Simulation summary

Within r2SCAN, SnAu<sub>5</sub>Ca<sub>2</sub> (space group I4mm, tetragonal) is found to have a number of 5d electrons per gold atom in filled states of 9.8, a centroid of the occupied Au 5d PDOS (E<sub>F</sub> = 0) of -4.67 eV, a number of 5s electrons per tin atom in filled states of 1.7, a centroid of the occupied Sn 5s PDOS (E<sub>F</sub> = 0) of -7.45 eV, a number of 5p electrons per tin atom in filled states of 3.1 and a centroid of the occupied Sn 5p PDOS (E<sub>F</sub> = 0) of -3.45 eV.

Within HSE06, KFeBP₂O₉H (space group P2₁/c) is found to have a calculated bandgap energy of 4.2 eV.

Sn5GeSe6 (space group C2/m) was studied in r²SCAN+rVV10, where its Sn 5s partial density of states at the Fermi level per eV per Sn atom equals 0.00, its Sn 5p partial density of states at the Fermi level per eV per Sn atom equals 0.002, its Ge 4s partial density of states at the Fermi level per eV per Ge atom equals 0.00, its Ge 4p partial density of states at the Fermi level per eV per Ge atom equals 0.002 and its Se 4p partial density of states at the Fermi level per eV per Se atom equals 0.001.

NaV2AsO8 (space group C2/m) was studied in r2SCAN, where its average volume per atom equals 13 Å^3/atom.

In<sub>2</sub>Ni<sub>9</sub>Sb (space group P4/mmm, tetragonal) was studied in r2SCAN, where its N(E<sub>F</sub>) equals 0.57 per eV per atom.

Within r²SCAN+U, CuMn<sub>3</sub>P<sub>4</sub>O<sub>16</sub> (space group Pm, monoclinic) is found to have a C44 of 50.5 GPa, a C55 of 54.6 GPa, a C66 of 34.1 GPa, a C15 of 0.7 GPa, a C25 of 0.1 GPa and a C35 of 2.0 GPa.

Ag<sub>2</sub>IrMg<sub>6</sub> (space group P-3m1, trigonal) was studied in r2SCAN, where its CIE L* equals 88, its a* coordinate in CIELAB color space equals 1, its CIELAB yellow-blue coordinate b* equals 1 and its chroma C* equals 2.

Within r2SCAN, Sn<sub>2</sub>AgCa (space group P4/mmm, tetragonal) is found to have a N(E<sub>F</sub>) of 0.40 per eV per atom.

AgPd<sub>6</sub>Sc<sub>5</sub> (space group Immm, orthorhombic) was studied in r2SCAN, where its electric field gradient V<sub>zz</sub> at Ag equals -1.76 ×10²¹ V/m² and its electric field gradient asymmetry η at the silver nucleus equals 0.67.

Within r2SCAN, SnRh<sub>3</sub>CaGe (space group P-6m2, hexagonal) is found to have a CIE L* of 82, an a* coordinate in CIELAB color space of 2, a CIELAB yellow-blue coordinate b* of 13 and a chroma C* of 13.

Fe<sub>4</sub>Mo (space group I4/m, tetragonal) was studied in r2SCAN, where its C16 equals 19.3 GPa.

Within r²SCAN+rVV10, Sc<sub>6</sub>CuBr<sub>10</sub> (space group P-1, triclinic) is found to have a plasma frequency of 1.42 eV, an RMS Fermi velocity of 2.18 ×10⁵ m/s, a ρ<sub>0</sub> × λ of 55.4 ×10⁻¹⁶ Ω m², a min. plasma freq. of 1.05 eV, a maximum plasma frequency of 1.62 eV and a best-axis ρλ of 42.7 ×10⁻¹⁶ Ω m².

PtRhYSi<sub>2</sub> (space group P4/nmm, tetragonal) was studied in r2SCAN, where its number of 4d electrons per yttrium atom in filled states equals 2.1, its centroid of the occupied Y 4d PDOS (E<sub>F</sub> = 0) equals -2.99 eV, its number of 4d electrons per rhodium atom in filled states equals 8.4, its centroid of the occupied Rh 4d PDOS (E<sub>F</sub> = 0) equals -3.36 eV, its number of 5d electrons per platinum atom in filled states equals 8.9 and its centroid of the occupied Pt 5d PDOS (E<sub>F</sub> = 0) equals -4.91 eV.

Within r2SCAN, IrRhCuS<sub>4</sub> (space group Imma, orthorhombic) is found to have a C44 of 46.6 GPa, a C55 of 43.8 GPa and a C66 of 49.2 GPa.

Fe<sub>5</sub>Si<sub>3</sub> (space group Im-3m, cubic) was studied in r2SCAN, where its fractional change in magnetic moment per fractional change in volume equals 0.30 and its bulk modulus −V(∂P/∂V) equals 269 GPa. Measurements on Fe5Si3 (P63/mcm) find a bulk modulus of 172 GPa (Synchrotron XRD to 96 GPa).

Ni<sub>5</sub>B<sub>2</sub>P (space group I4/mcm, tetragonal) was studied in r2SCAN, where its average atomic basin volume of nickel from Bader analysis equals 9.4 Å^3, its average atomic basin volume of boron from Bader analysis equals 7.1 Å^3 and its average atomic basin volume of phosphorus from Bader analysis equals 12.4 Å^3.

MoO2Cl2·H2O (space group Pmn21) was studied in r²SCAN+rVV10, where its size of the H NMR quadrupolar coupling C<sub>Q</sub> equals 0.276 MHz, its highest nuclear quadrupole resonance frequency of hydrogen equals 0.216 MHz, its electric field gradient V<sub>zz</sub> at Cl equals 14.3 ×10²¹ V/m², its electric field gradient asymmetry η at the chlorine nucleus equals 0.16, its size of the Cl NMR quadrupolar coupling C<sub>Q</sub> equals 28.3 MHz and its highest nuclear quadrupole resonance frequency of chlorine equals 14.2 MHz.

ScAuSrSe<sub>3</sub> (space group C2/m, monoclinic) was studied in r2SCAN, where its energy above the convex hull equals 119 meV/atom, its cohesive energy per atom equals 4.33 eV atom⁻¹, its D<sub>calc</sub> equals 6.42 g/cm³ and its formation energy per atom including spin-orbit coupling equals -1.521 eV atom⁻¹.

Within HSE06, UFr<sub>2</sub>F<sub>7</sub> (space group C2/c, monoclinic) is found to have a calculated smallest valence-to-conduction band separation at the same k-point of 3.49 eV.

Within r²SCAN+rVV10, C<sub>12</sub>H<sub>8</sub>CuN<sub>5</sub>S<sub>2</sub> (space group P-1, triclinic) is found to have a K/G of 2.42, a longitudinal sound velocity of 3.40 km/s, a S-wave velocity V<sub>S</sub> of 1.75 km/s, an average acoustic velocity of 1.96 km/s, a Debye temp. of 259 K and a glass limit of κ<sub>lat</sub> of 0.76 W/m·K.

Within r²SCAN shifted to the HSE06 gap, KRaSiO3(OH) (space group P21) is found to have a long-wavelength refractive index of 1.63, an electronic part of the relative permittivity (ε<sub>el</sub>) of 2.67, a refractive index at a wavelength of 589 nm of 1.65, a birefringence in the long-wavelength limit of 0.011, a Δn(589 nm) of 0.011 and an Abbe number (ν<sub>d</sub>) of 61.

Pt<sub>2</sub>MgK<sub>2</sub>O<sub>6</sub> (space group C2/m, monoclinic) was studied in r2SCAN, where its electron mass 18° off the [10−1] direction equals 1.3 m0, its electron mass parallel to the b-axis equals 1.5 m0 and its electron mass 9° off the [101] direction equals 6.5 m0.

Within r2SCAN, Ga<sub>8</sub>AuAg<sub>2</sub> (space group C2/m, monoclinic) is found to have an average Bader charge of Ag of -0.20 e, an average Bader charge of Au of -0.91 e and an average Bader charge of Ga of 0.16 e.

Within r2SCAN, Zn<sub>5</sub>PtY<sub>6</sub> (space group Cmmm, orthorhombic) is found to have a Re(ε) at 633 nm of 0.51 and an Im(ε) at 633 nm of 15.